Simulation summary

crystal; space group; case; functional; volume [Å³/atom]; experiment
SrSnTi2O6; #123; -; PBE+U; 12.5; -
HfRu2NiSi4; #6; -; DFT (PBEsol); 14.1; -
Al3InN4; Pm-3m; -; DFT (PBEsol); 9.6; -
Cs2IrCl3I3; #160; -; DFT (PBE); 39.4; -
potassium hexabromoselenate (K2SeBr6); #225; -; DFT-LDA; 28.4; volume = 30.91 Å³/atom (diffraction)
W2Ti2SeTe7; #156; -; rev-vdW-DF2; 25.6; -
ordered RuGe0.25Si0.75; #146; (11-20) biaxial strain, ε = +2.4%; PET-MAD-S 1.6+D3(BJ) (machine-learned potential); 13.6; -
Sr2FeI6; #225; at p = 4 GPa; DFT-LDA; 28.8; -